{"formula": "zirconium germanate (ZrGeO4)", "sg": "P-4m2", "xc": "PBE", "remark": "doubtful", "computed lowest direct band-gap energy E_dir [eV]": 0.996}
{"formula": "BiGaO3", "sg": "P6_3/mmc", "xc": "PBE", "computed lowest direct band-gap energy E_dir [eV]": 1.783}
{"formula": "indium monotelluride (InTe)", "case": "ultrathin sheet", "xc": "HSE06@PBE", "computed lowest direct band-gap energy E_dir [eV]": 1.958}
{"formula": "cubic STO", "case": "+0.8% biaxial strain in the (001) plane", "experimental value": "unstrained SrTiO3 (cubic perovskite, Pm-3m): smallest direct gap 3.77 eV (single crystal, 300 K, spectroscopic ellipsometry)", "xc": "PBE0", "computed lowest direct band-gap energy E_dir [eV]": 4.375}
{"formula": "4H-carbon", "case": "+0.8% uniaxial strain along [0001]", "experimental value": "unstrained C (diamond, Fd-3m): smallest direct gap 7.35 eV", "xc": "GW (G₀W₀@PBEsol)", "computed lowest direct band-gap energy E_dir [eV]": 6.970}
{"formula": "gallium selenide (GaSe)", "case": "ultrathin sheet, on the lattice of GaTe", "xc": "HSE06+D3(BJ)", "computed lowest direct band-gap energy E_dir [eV]": 1.306}
{"formula": "Al4P2AsSb", "sg": "P-42m", "case": "-1.2% uniaxial strain along [110]", "xc": "GW (G₀W₀@PBE)", "computed lowest direct band-gap energy E_dir [eV]": 1.037}
{"formula": "Ba2SnTiO6", "sg": "Fm-3m", "xc": "LDA", "computed lowest direct band-gap energy E_dir [eV]": 2.688}
{"formula": "aluminium phosphate (AlPO4)", "sg": "P2_1", "case": "+1.5% biaxial strain in the (010) plane", "xc": "r²SCAN+D3(BJ)", "computed lowest direct band-gap energy E_dir [eV]": 6.062}
{"formula": "rock-salt zinc oxide", "sg": "Fm-3m", "case": "+1% biaxial strain in the (001) plane", "experimental value": "unstrained ZnO (P63mc): band gap 3.2 eV (300 K)", "xc": "GW (G₀W₀@PBE)", "computed lowest direct band-gap energy E_dir [eV]": 3.276}
{"formula": "CsSbP2O8", "sg": "P-3", "case": "+1.6% uniaxial strain along [0001]", "xc": "HSE06@PBE", "computed lowest direct band-gap energy E_dir [eV]": 5.222}
{"formula": "LiCuBr2", "sg": "P-4m2", "xc": "r²SCAN+D3(BJ)", "computed lowest direct band-gap energy E_dir [eV]": 2.245}
{"formula": "ordered Al0.5Ga0.5N", "sg": "R3m", "xc": "HSE06@PBE", "computed lowest direct band-gap energy E_dir [eV]": 3.802}
{"formula": "ordered Ga0.75Al0.25Sb", "sg": "R3m", "case": "+2% uniaxial strain along [0001], other dimensions held", "xc": "r²SCAN+D3(BJ)", "computed lowest direct band-gap energy E_dir [eV]": 0.501}
{"formula": "thallium indium disulfide-III", "experimental value": "TlInS2 (monoclinic layered, C2/c): smallest direct gap 2.28 eV (300 K, optical measurements)", "xc": "PW91", "computed lowest direct band-gap energy E_dir [eV]": 1.238}
{"formula": "LaScO3", "sg": "I4/mcm", "experimental value": "LaScO3 (Pnma): band gap 6.0 eV (onset of optical conductivity)", "xc": "HSE06", "computed lowest direct band-gap energy E_dir [eV]": 4.710}